Calculated properties

When orthorhombic Hg3STe2 (Imm2) is calculated with r2SCAN (remark: without LO-TO splitting), the maximum zone-center phonon frequency (no LO-TO splitting) is 238 cm⁻¹.
We ran r2SCAN on Pt2AgAuGa4 (Pm) (+2% biaxial strain in the (010) plane) and found that its unit-cell edge length a is 5.977 Å, its b lattice parameter is 3.406 Å, its c is 6.632 Å, its density is 11.98 g/cm3, its mean nearest-neighbour distance is 2.543 Å and its minimum first-shell coordination distance d_min of Pt is 2.487 Å.
When trigonal hafnium vanadium zirconium sulfide HfVZr3S10 (P3m1) is calculated with r2SCAN+D3(BJ), the magnetic moment per atom is 0.07 μB/atom.
Measurements on unstrained Zn2PN3 (Cmc21) find a band gap of 4.2 eV (powder, N K-edge X-ray emission and absorption spectroscopy). When orthorhombic Zn2PN3 (Cmc21) ([100] axis strained by +2.4%, remaining dimensions unchanged) is calculated with HSE06, the calculated energy band gap is 4.00 eV.